DFT results

r2SCAN run on PTaO4 (No. 8) finished: E_form = -2.2 eV atom⁻¹
PBEsol run on potassium lithium selenide KLiSe (No. 129) finished: E_form = -1.2 eV atom⁻¹
r2SCAN+rVV10 run on ordered InP0.5As0.25Sb0.25 (No. 121) finished: E_form = -0.3 eV atom⁻¹
HSE06 run on rhombohedral BiAlO3 (No. 161) (remark: doubtful: it includes the strain energy of another functional's geometry) finished: E_form = -2.1 eV atom⁻¹
r2SCAN run on ordered Sr0.5Ca0.5Te (No. 166) finished: E_form = -2.0 eV atom⁻¹
WC run on Cu2GeO2 (C2/c) (remark: doubtful: it includes the strain energy of another functional's geometry) finished: E_form = -0.7 eV atom⁻¹
r2SCAN run on barium copper silver oxide Ba3CuAg2O6 (No. 12) finished: E_form = -1.7 eV atom⁻¹
r2SCAN+rVV10 run on hafnium niobium nitride Hf2NbN2 (No. 166) finished: E_form = -1.4 eV atom⁻¹
PBEsol run on intermetallic In8SnPb (No. 12) finished: E_form = 0.0 eV atom⁻¹
RPA@r2SCAN run on intermetallic RuIr2Cu (No. 123) finished: E_form = 0.0 eV atom⁻¹
PET-MAD-S 1.6 (machine-learned potential) run on intermetallic LaZn (No. 74) finished: E_form = -0.3 eV atom⁻¹ [measured: LaZn (Pm-3m): formation enthalpy -59.99 kJ/mol (powder, 298 K, solution calorimetry in liquid tin)]
BEEF-vdW run on ordered Hf0.5Ti0.5Cu2Al (No. 187) finished: E_form = -0.3 eV atom⁻¹
PBEsol run on ordered Mg0.25Hg0.75O (No. 139) finished: E_form = -0.8 eV atom⁻¹
r2SCAN+D3(BJ)-ATM+SOC run on barium strontium indium phosphide Ba2SrIn2P4 (No. 12) (remark: doubtful: it includes the strain energy of another functional's geometry) finished: E_form = -1.0 eV atom⁻¹
HSE06+D3(BJ) run on Lu2In2Se5S (Cm) finished: E_form = -1.4 eV atom⁻¹
MACE-MPA-0 (machine-learned potential) run on TaNbNi (Cmmm) finished: E_form = -0.1 eV atom⁻¹
HSE06+D3(BJ) run on HfSe2Br2 (P-1) finished: E_form = -1.3 eV atom⁻¹
PBEsol run on magnesium scandium iridium silicide MgScIrSi (No. 216) finished: E_form = -0.6 eV atom⁻¹
SevenNet-0 (machine-learned potential) run on β-Y2Si2O7 finished: E_form = -3.3 eV atom⁻¹
HSE06 run on La2AsSe (No. 123) (remark: doubtful: it includes the strain energy of another functional's geometry) finished: E_form = -2.1 eV atom⁻¹
HSE06 run on intermetallic CoPtAl2 (No. 4) finished: E_form = -0.9 eV atom⁻¹
r2SCAN+D3(BJ)-ATM run on lutetium scandium aluminum oxide LuSc2AlO6 (No. 146) finished: E_form = -3.7 eV atom⁻¹
PET-OMAD-S (machine-learned potential) run on intermetallic AuZnIn (No. 216) finished: E_form = -0.2 eV atom⁻¹
r2SCAN run on Ti4Pt4In2BiSb (No. 82) finished: E_form = -0.8 eV atom⁻¹